We ran DFT-LDA on B2NP (R3m, rhombohedral) and found that its lowest Γ-point phonon frequency excluding acoustic modes (imaginary reported as negative) is 300.4 1/cm. We ran PW91 on BaCaHfTiO6 (I-4, tetragonal) (under biaxial strain of -3% in the (001) plane) (remark: doubtful: it includes the strain energy of another functional's geometry) and found that its strain energy per atom is 54.49 meV/atom. We ran HSE06@PBE on Sn3S4Se2 (Cm, monoclinic) and found that its calculated lowest direct band-gap energy E_dir is 1.737 eV. When HfMoN2 (P4/mmm, tetragonal) is calculated with DFT-LDA, the D(E) averaged from about 0.2 eV below to about 0.2 eV above EF is 0.613 states/eV per atom and the Fermi velocity averaged over the Fermi surface is 5.188 10⁵ m/s. We ran DFT (PBE) on HfZrN2 (P4/mmm, tetragonal) and found that its volume per atom is 11.9 Å³/atom. When HfZr (P-6m2, hexagonal) is calculated with DFT (PBE), the volume per atom is 22.9 Å³/atom. When Ga3SbN4 (Amm2) (on the lattice of Ga3AlN4) is calculated with revTPSS, the calculated band gap is 0.00 eV. We ran rev-vdW-DF2 on BiGe2SbTe5 (P3m1, trigonal) and found that its mass density is 6.702 g/cm^3, its avg. NN distance rNN is 3.018 Å, its length of lattice vector a is 4.303 Å, its c lattice constant is 17.21 Å and its mean bond length between the Bi site and its 6 nearest neighbours is 3.166 Å. We ran DFT-LDA on V3Ga (Cmmm, orthorhombic) and found that its D(E) averaged from about 0.2 eV below to about 0.2 eV above EF is 1.200 states/eV per atom and its Fermi velocity averaged over the Fermi surface is 2.779 10⁵ m/s. When NaCl-type MgSe (under biaxial strain of +1.2% in the (111) plane) is calculated with DFT (r2SCAN), the calculated lowest direct band-gap energy E_dir is 3.299 eV. Experiment gives unstrained MgSe (zinc blende, F-43m) a band gap of 4.05 eV (300 K). We ran WC on Co2GaAl (P4/mmm) and found that its D(E) averaged from about 0.2 eV below to about 0.2 eV above EF is 0.518 states/eV per atom and its Fermi velocity averaged over the Fermi surface is 2.572 10⁵ m/s. When BaAlPb (P-6m2, hexagonal) is calculated with DFT (r2SCAN), the C13 is 16.81 GPa, the C33 is 52.70 GPa, the C44 is 25.77 GPa, the Voigt-Reuss-Hill Poisson ratio ν_VRH is 0.215, the longitudinal wave speed cL in a polycrystal is 3.329 km/s and the transverse acoustic velocity vT in polycrystalline form is 2.007 km/s. When Al8As7Sb (Pm, monoclinic) is calculated with PET-OMat-S (machine-learned potential) (remark: without LO-TO splitting), the highest phonon wavenumber at q = 0 (without LO–TO splitting) is 367 1/cm. We ran r²SCAN+SOC on Ba10InAl10Sn (Pmm2, orthorhombic) (remark: doubtful: it includes the strain energy of another functional's geometry) and found that its formation energy is -0.40 eV per atom. When cubic AlLaO3 (Pm-3m) is calculated with DFT (r2SCAN), the volume per atom is 10.9 Å³/atom. In experiments on it, the volume is 11.11 Å³/atom (diffraction). When ilmenite-type MnCoO3 is calculated with PBE+U, the volume per atom is 10.0 Å³/atom. When a two-dimensional crystal of NbWTaS6 is calculated with DFT-LDA, the D(E) averaged from about 0.2 eV below to about 0.2 eV above EF is 0.333 states/eV per atom. We ran DFT (PBE) on a two-dimensional crystal of WSe2 and found that its E_vac − E_VBM is 5.10 eV. We ran DFT-LDA on TaNbC2 (P-6) (-2.4% biaxial strain in the (0001) plane) (remark: doubtful: the cell may not be fully relaxed) and found that its D(E) averaged from about 0.4 eV below to about 0.4 eV above EF is 0.492 states/eV per atom. We ran DFT (PBE) on Hf2RuNb2N5 (R3m, rhombohedral) (remark: doubtful) and found that its D(E) averaged from about 0.2 eV below to about 0.2 eV above EF is 0.267 states/eV per atom. When NaInTe2 (I4/mcm, tetragonal) (pressurized to 1 GPa) is calculated with SevenNet-0 (machine-learned potential), the volume per atom is 31.0 Å³/atom. In the lab, NaInTe2 (I4/mcm) at ambient pressure shows a volume of 31.53 Å³/atom (diffraction). We ran PBE0@PBE on H2TaNbO6 (R3, rhombohedral) and found that its calculated band gap is 4.93 eV. We ran DFT (PBEsol) on delta-Ni2Si and found that its formation energy is -0.63 eV per atom. In experiments on it, the formation enthalpy is -141 kJ/mol (thermochemical value of Oelsen and Samson-Himmelstjerna). We ran AM05 on Ta3HfC2 (P63/mmc) and found that its formation energy is -0.49 eV per atom.